{"formula": "BaSe3", "sg": "P-42_1m", "case": "at 1.5 GPa", "xc": "r²SCAN", "dilatation ΔV/V [%]": -4.043}
{"formula": "β-BeO", "xc": "LDA", "theoretical Eg [eV]": 7.2, "observed": "BeO (wurtzite, P63mc): band gap 10.6 eV"}
{"formula": "CsNaMgSe2", "sg": "I-4m2", "xc": "LDA", "heat of formation [eV/atom]": -1.3}
{"formula": "K2GeClBr3", "sg": "Immm", "xc": "r²SCAN", "directional harmonic mean hole mass ⟨1/mh*⟩⁻¹ [m_e]": 0.157}
{"formula": "ordered PtS1.75Te0.25", "sg": "R3m", "xc": "HSE06", "average electron effective mass [m_e]": 0.36}
{"formula": "Sr2Ni2InSn5", "sg": "Amm2", "xc": "r²SCAN", "remark": "doubtful", "mixing energy relative to SrNiSn3 and SrNiIn3 in the I4mm structure [meV per atom]": -10.94}
{"formula": "Zr2O", "sg": "P-3m1", "xc": "EV93", "theoretical Eg [eV]": 0.0}
{"formula": "CaCdYZn", "sg": "P4mm", "case": "on the lattice of CaMgYZn", "xc": "r²SCAN", "average nearest-neighbor distance [Å]": 3.186, "mean distance d_avg of the 14 nearest atoms from the Cd site [Å]": 3.533}
{"formula": "CaO2", "sg": "Immm", "xc": "optB88-vdW", "theoretical Eg (direct) [eV]": 2.317}
{"formula": "InNiF6", "sg": "R-3", "xc": "r²SCAN", "theoretical Eg [eV]": 0.9}
{"formula": "rhombohedral LaCuO3", "case": "-1.2% uniaxial strain along [0001]", "xc": "HSE06", "electronic density of states near the Fermi level (within about 0.2 eV) [states/eV per atom]": 0.194}
{"formula": "CuAuSn", "sg": "I4/mmm", "xc": "HSE06", "average volume per atom [Å³/atom]": 18}
{"formula": "PtRh2", "sg": "I4/mmm", "xc": "PBEsol", "product of resistivity and electron mean free path, averaged over directions [10⁻¹⁶ Ω m²]": 3.548, "basal-plane ρλ [10⁻¹⁶ Ω m²]": 3.341, "(ρλ)_c [10⁻¹⁶ Ω m²]": 4.051, "polycrystalline Poisson's ratio ν (Hill average)": 0.289, "aggregate compressional wave velocity VP [km/s]": 5.535, "transverse sound velocity vt of the polycrystalline aggregate [km/s]": 3.015}
{"formula": "V3GaO8", "sg": "Cm", "case": "-1.2% uniaxial strain along [010]", "xc": "PBEsol", "average volume per atom [Å³/atom]": 11}
{"formula": "RbInS2", "sg": "I4/mcm", "xc": "LDA", "theoretical Eg [eV]": 2.0}
{"formula": "ZrV2TaN4", "sg": "P2/m", "xc": "PBEsol", "remark": "doubtful: the run may have ended in a false, metastable or unconverged electronic or spin state", "total magnetic moment per atom [μB per atom]": 0.0}
{"formula": "CaCdHgF6", "sg": "Imm2", "xc": "SevenNet-l3i5 (machine-learned potential)", "lowest optical phonon frequency at Γ (imaginary shown as negative) [cm-1]": 76.77}
{"formula": "rock-salt CdS", "sg": "Fm-3m", "case": "+1% biaxial strain in the (001) plane", "xc": "GW (G0W0@HSE06)", "theoretical Eg (direct) [eV]": 2.810, "observed": "unstrained CdS (P63mc): band gap 2.42 eV (bulk)"}
{"formula": "In5GaN6", "sg": "C222", "xc": "r²SCAN", "heat of formation [eV/atom]": -0.2}
{"formula": "ordered Ge0.125Si0.875", "sg": "R3", "xc": "PBEsol", "remark": "without LO-TO splitting", "highest phonon wavenumber at q = 0 (without LO–TO splitting) [cm-1]": 450}
{"formula": "Co3Al2Si", "sg": "P4/mmm", "xc": "r²SCAN", "heat of formation [eV/atom]": -0.5}
{"formula": "Sr2GeN2F2", "sg": "P-3m1", "xc": "r²SCAN", "remark": "doubtful", "directional harmonic mean hole mass ⟨1/mh*⟩⁻¹ [m_e]": 3.930}
{"formula": "MnTiNbAu", "sg": "Cmm2", "xc": "r²SCAN", "average volume per atom [Å³/atom]": 17}
{"formula": "Cs3InCl6", "sg": "R-3", "xc": "BLYP", "mean clamped-ion dielectric constant": 2.487, "static refractive index n(0) averaged over directions": 1.577, "optical anisotropy Δn (ne − no)": 0.006}